With HSEsol, we obtain for trigonal MgS$_3$Zn$_2$ (P3m1) (under +1% of biaxial strain in the (0001) plane ({111} on the underlying cubic axes)) a calculated width of the largest electronic gap close to E$_F$ of 3.571 eV and a calculated energy of the lowest unoccupied state relative to the highest occupied state of 3.571 eV.
With MACE-MPA-0 (machine-learned potential), we obtain for rhombohedral Al$_3$O$_6$Ti (R3) a volume per atom of 9.2 Å³/atom.
Calculations on a neutral W vacancy (site 1 of 2) in NaLaW2O8 (C2) (24-atom cell, from the pure elements) with vdW-DF-cx (remark: doubtful: it includes the strain energy of another functional's geometry) yield a formation energy E$_f$ of 11.89 eV.
With LDA, we obtain for the (001) surface of rock-salt SnTe (Fm-3m) (12.6 Å film) an EA of 3.92 eV. When SnTe (cubic, Fm-3m) is measured, the electron affinity is 4.5 eV (298 K).
With PBE, we obtain for the (110) surface of TiIn (P4/mmm) (8.4 Å film) (remark: doubtful: it includes the strain energy of another functional's geometry) a surface energy γ of 1.16 J/m^2.
With PET-OMat-S (machine-learned potential), we obtain for monoclinic Al$_5$As$_5$GaP (Pm) a ΔH$_f$ of -0.48 eV/atom.
With PBE, we obtain for the (101) tetragonal LaMn$_2$Si$_2$ surface (I4/mmm) (11.1 Å film) a magnetic moment of 0.88 μ_B/atom.
With HSEsol, we obtain for cubic AsIn$_4$Sb$_3$ (P$\bar{4}$3m) (remark: doubtful: it includes the strain energy of another functional's geometry) an energy relative to the composition-weighted average of InSb and InAs in their F$\bar{4}$3m forms of 14.31 meV atom⁻¹.
Calculations on the (001) monoclinic AlN$_3$Sc$_2$ surface (C2/m) (11.8 Å film) with PBE yield a surface energy γ of 1.89 J/m^2.
Calculations on MoSi2-type Au2Al (I4/mmm) with PBE yield a density of states N(E) averaged over approximately E$_F$ ± 0.2 eV of 0.239 states/eV per atom and a mean magnitude of the group velocity on the Fermi surface of 11.55 10⁵ m/s.
Calculations on In3GaP4 (P-43m) with PBEsol yield a volume per atom of 24.0 Å³/atom.
Calculations on a substitutional tin impurity at the antimony site (next to 1 Al and 3 In) in monoclinic Al$_3$As$_3$In$_2$Sb$_2$ (Cm) (1 in 6) with LDA (remark: doubtful: the moment doesn't fit the electron count, so bands are partly filled on this k-mesh) yield a net spin magnetic moment per cell of 0.680 Bohr magnetons and a largest local magnetic moment (spin contribution) of 0.165 Bohr magnetons.
Calculations on hexagonal ClMg$_2$P (P$\bar{6}$m2) with PBE0@PBE yield a calculated band gap of 2.75 eV.
With PBE, we obtain for a neutral carbon-site vacancy (site 3 of 5) in monoclinic C$_5$GeSi$_4$ (Cm) (30-atom cell) a net spin magnetic moment per cell of 1.925 Bohr magnetons and a largest local magnetic moment (spin contribution) of 0.120 Bohr magnetons.
Calculations on the (100) orthorhombic ruthenium monophosphide surface (Pnma) (11.0 Å film) with PET-MAD-S 1.6 (machine-learned potential) yield a surface energy γ of 2.26 J/m^2.
Calculations on Sb substituting for Ge (next to 3 Si and 1 Sn) in SnSi5C4Ge2 (R3) (1 in 4) with PBEsol yield a substitution energy of 1.49 eV.
Calculations on ω-hafnium metal with PBEsol (remark: doubtful) yield a volume per atom of 21.3 Å³/atom. When Hf (P63/mmc) is measured, the volume is 22.35 Å³/atom (diffraction).
Calculations on the (11$\bar{2}$0) hexagonal C$_2$HfNb surface (P$\bar{6}$m2) (4.8 Å film) with r2SCAN yield a work function Φ of 3.61 eV.
With HSE06, we obtain for an atomically thin sheet of S$_6$Sn$_2$Ti (remark: doubtful: the step to a band edge, which was taken from another method's bands, may not hold here) a calculated width of the largest electronic gap close to E$_F$ of 1.520 eV and a calculated energy of the lowest unoccupied state relative to the highest occupied state of 1.520 eV.
Calculations on a substitutional molybdenum impurity at the hafnium site in D023 hafnium trialuminide (1 in 10) with r2SCAN yield a substitution energy of 1.09 eV.
Calculations on orthorhombic magnesium germanium nitride (Pna2$_1$) with PBEsol yield a calculated band gap of 2.76 eV. Experimentally, MgGeN2 (Pna21) has a band gap of 4.28 eV (film, optical transmittance).
With PBE, we obtain for the (111) NaTl-type LiZn surface (Fd$\bar{3}$m) (10.7 Å film) an average nearest-neighbor distance ⟨d$_{NN}$⟩ of 2.617 Å, a vertical distance between the film's topmost and bottommost nuclei of 9.823 Å and a smallest interatomic separation of 2.521 Å.
With PBEsol, we obtain for tetragonal Pb$_4$Pt (P4/nbm) a volume per atom of 26.5 Å³/atom. Experiment gives it a volume of 26.55 Å³/atom (diffraction).
With PBEsol, we obtain for neutral antisite tellurium on the zinc sublattice in zinc blende ZnTe (32-atom cell, Te-rich) a formation energy E$_f$ of 1.82 eV.
With MACE-MPA-0+D3(BJ) (machine-learned potential), we obtain for monoclinic Ge$_2$S$_6$Sn (C2) a volume per atom of 23.7 Å³/atom.
With PBE, we obtain for fcc technetium a density of states N(E) averaged over approximately E$_F$ ± 0.4 eV of 1.112 states/eV per atom, an unscreened plasma energy averaged over polarisation directions of 10.34 eV and a product of resistivity and electron mean free path, averaged over directions of 3.512 10⁻¹⁶ Ω m².
Calculations on orthorhombic Ge$_4$Pb$_3$Sn (Amm2) with r2SCAN yield a density of states N(E) averaged over approximately E$_F$ ± 0.4 eV of 0.121 states/eV per atom and a maximum phonon frequency at Γ (simulation cell) of 211.5 cm^-1.
With PBEsol, we obtain for the (11-20) surface of HfZr3N4 (P-6m2) (4.7 Å film) a surface energy γ of 2.79 J/m^2.
Calculations on the (11$\bar{2}$0) trigonal GaInN$_2$ surface (P3m1) (8.4 Å film) with WC yield a calculated band gap of 0.81 eV. In the lab, In0.5Ga0.5N (alloy, wurtzite, P63mc) shows a band gap of 1.75 eV (film, 295 K, optical absorption).
With RPBE, we obtain for a (010) thin film of MoSi$_4$W (about 8 Å thick ({001} on the underlying tetragonal axes), with Al for the outermost Si) a work function Φ of 3.09 eV.
Calculations on a substitutional antimony impurity at the titanium site in orthorhombic hafnium titanate (Pmn2$_1$) (1 in 4) with r2SCAN (remark: doubtful: it includes the strain energy of another functional's geometry) yield a substitution energy of 6.57 eV.
With r2SCAN, we obtain for trigonal CuScTe$_2$ (P3m1) a lattice parameter along the a axis of 4.213 Å, a c-axis length of 6.771 Å, a density ρ of 5.803 g/cc, an average nearest-neighbor distance ⟨d$_{NN}$⟩ of 2.654 Å and a smallest interatomic separation of 2.570 Å.